Calculated properties

GeSn2SiO8 (space group C2/m) by DFT-PBE → electron effective mass 0.21 m0
CrNa4F7 (space group F-43m, No. 216) by PBE+U → highest spin moment of any atom 2.920 Bohr magnetons
ordered TaGa0.5Al0.5 (space group Pmmm, No. 47), (001) in-plane biaxial strain of -0.75% by SevenNet-0 (machine-learned potential) (remark: doubtful: it relaxed to a cell whose proportions differ from the given one's by over 8%) → atomic volume 16.5 Å³/atom
TiZrS4 (space group P3m1), +0.75% uniaxial strain along [11-20] by PBE+D3(BJ) → theoretical electronic band gap 0.26 eV
GaLiF4 (space group R-3m, No. 166) by SevenNet-0 (machine-learned potential) → atomic volume 10.2 Å³/atom
ZrSSe (space group Cm, No. 8) by GFN1-xTB (tight binding) → theoretical minimum vertical band gap 0.516 eV
Ge8S2Se5Te (space group Pm), +2% uniaxial strain along [100], other dimensions held by DFT (LDA) → directionally averaged hole effective mass (harmonic mean) 0.474 m0
Cu2CdHfO4 (space group P4mm) by rVV10 → near-Fermi-level density of states (DOS, window half-width ≈ 0.2 eV) 0.210 states/eV per atom
PtHfSe4 (space group P2/m, No. 10) by PET-OMAD-S+D3(BJ) (machine-learned potential) → formation energy per atom -0.75 eV atom⁻¹
cadmoselite (CdSe), input structure: wurtzite (B4) by SCAN → atomic volume 28.7 Å³/atom; vs measured: volume = 28.05 Å³/atom (diffraction)
VTaK2O6 (space group Fm-3m, No. 225) by DFT-HSE06 → theoretical electronic band gap 1.80 eV
alpha-Zr (space group P63/mmc) by ADP (force field) (remark: without LO-TO splitting) → highest-frequency Γ mode without LO–TO splitting 181 cm⁻¹
Co3V4Sn4 (space group P3m1), on the lattice of Co3Ni4Sn4 by revTPSS (remark: doubtful) → near-Fermi-level density of states (DOS, window half-width ≈ 0.4 eV) 0.951 states/eV per atom, spin polarisation of the electronic states near the Fermi level -19.13 %, highest spin moment of any atom 1.165 Bohr magnetons
Bi2STe2 (space group R3m, No. 160) by DFT (LDA) → atomic volume 29.8 Å³/atom; vs measured: Bi2STe2 (R-3m): volume = 32.29 Å³/atom (diffraction)
SnAgPtSb (space group Pmn21, No. 31) by DFT-PBE → atomic volume 21.7 Å³/atom
L12 Rh3Ti by MACE-MPA-0 (machine-learned potential) → compression modulus 223 GPa
ordered Ta0.2Nb0.8N (space group R-3m, No. 166) by DFT-PBEsol → a 3.098 Å, cell length c 37.90 Å, density ρ 9.848 g/cm³, ⟨dNN⟩ 2.182 Å, shortest bond length from Ta to its first coordination sphere 2.169 Å, distance from tantalum to the furthest atom in its first coordination sphere 2.169 Å
ordered W0.5Mo0.5O3 (space group P4/mmm, No. 123) by MACE-MPA-0 (machine-learned potential) → compression modulus 200 GPa
VWS4 (space group P-6m2, No. 187), (10-10) in-plane biaxial strain of -1.5% by PBE+D3(BJ) → total magnetic moment per atom 0.11 Bohr magnetons per atom
LiSi2N3 (space group Cmc21, No. 36), +3.38% shear, axes [100] and [001] by PET-OMat-S (machine-learned potential) → E_strained − E_unstrained 3.694 meV per atom, τ 3.479 GPa
InAl3N3As (space group P3m1), +1% biaxial strain in the (0001) plane by DFT-PBEsol → εzz (z normal to the (0001) plane) -0.730 %
GeSiO4 (space group F-43m) by DFT-PBEsol → formation energy per atom -2.22 eV atom⁻¹
VCdCsF6 (space group Imma, No. 74) by PBE+U → a 7.808 Å, unit cell dimension b 7.866 Å, cell length c 10.85 Å
ZnCdMgO3 (space group P21, No. 4), (001) in-plane biaxial strain of -3% by DFT-PBEsol (remark: doubtful: it relaxed to a cell whose proportions differ from the given one's by over 8%) → theoretical minimum vertical band gap 0.840 eV